Computed values

* MgB₂Si₂ (Pnnm, #58), nitrogen substitutional on silicon (N_Si), doped with 25% nitrogen: GGA-PBEsol lattice constant a 5.331 Å, lattice constant b 7.411 Å, lattice constant c 3.075 Å, mean distance from the doped site to its 3 nearest neighbours 1.635 Å, change in volume per atom -10.56 %
* MoW₃O₁₂ (P4, #75), niobium substitutional on tungsten (Nb_W) (site 3 of 3), site fraction 1/6: GGA-PBE lattice constant a 5.370 Å, lattice constant c 8.076 Å, mean distance from the doped site to its 5 nearest neighbours 1.934 Å, change in volume per atom 2.638 %
* AlCo₂Ti (P4/mmm, #123): GGA-PBEsol lattice constant a 2.931 Å, lattice constant c 5.609 Å, density 6.641 g/cm³, mean distance to the nearest neighbour 2.500 Å, shortest distance between two atoms 2.498 Å
* Ni₃Ta (Pmmn, #59): GGA-PBE lattice constant a 4.251 Å, lattice constant b 5.114 Å, lattice constant c 4.554 Å; vs experiment: a = 4.25, b = 5.114, c = 4.542 Å (diffraction, on the paper's own axes)